Simulation summary

monoclinic WAg$_{2}$Ni$_{2}$ in C2/m, (001) plane strained biaxially by -3% / r2SCAN / unit cell dimension a: 8.457 Å / lattice constant c: 6.874 Å / ρ: 11.96 g/cm³ / mean nearest-neighbor separation: 2.506 Å / d$_{min}$(W–first shell): 2.460 Å
rhombohedral CsSbTe$_{2}$ in R3m, sheared by +3.6% between the [0001] and [11$\bar{2}$0] axes / PET-MAD-S 1.6 (machine-learned potential) / total energy per atom referenced to zero strain: 2.638 meV per atom / tangential stress: 0.577 GPa
triclinic C$_{10}$H$_{10}$FeN$_{4}$O$_{10}$ in P$\bar{1}$, at a pressure of 1.5 GPa / optB88-vdW / magnetic moment per atom: 0.11 μ_B/atom
Zn2HgS2Te in I-4m2, at 6 GPa / r2SCAN / volume: 22.6 Å³/atom
cubic UV$_{2}$ in Fd$\bar{3}$m, +1.5% uniaxial deformation along [001] / HISS / calculated band gap E$_{g}$: 0.00 eV
tetragonal GeSc$_{2}$Te$_{4}$ in I$\bar{4}$m2 / PBEsol / ΔH$_{f}$: -0.82 eV atom⁻¹
hexagonal GeO$_{2}$ in P6$_{3}$22 / HSE06 / calculated min. direct gap: 5.366 eV [lab value: GeO2 (rutile, P42/mnm): band gap 4.68 eV (10 K, optical absorption)]
orthorhombic CoNiAgCu in Pmm2, +0.5% uniaxial deformation along [001] / PBEsol / applied uniaxial stress (σ > 0 for tension): 0.811 GPa